{"compound": "Pt2Rh2CuAl3", "space_group": "Pmm2", "system": "2 + 2 superlattice", "method": "GGA-PBEsol", "energy of formation [eV per atom]": -0.8}
{"compound": "trigonal Sr2MnZnO2Se2", "space_group": "No. 156", "method": "r²SCAN", "reflectance at 589 nm [%]": 16.48, "refractive index at 589 nm": 2.367, "extinction coefficient at 589 nm": 0.029, "refractive index at 193 nm": 2.303, "extinction coefficient at 193 nm": 1.347}
{"compound": "tetragonal HfGeO4 (hafnium germanate)", "space_group": "No. 141", "lab value": "HfGeO4 (I41/a): volume = 10.34 Å³/atom (diffraction)", "method": "r²SCAN", "volume [Å³ per atom]": 12}
{"compound": "orthorhombic BaCuAs", "space_group": "No. 63", "method": "PET-MAD-S 1.6 (machine-learned potential)", "volume [Å³ per atom]": 29}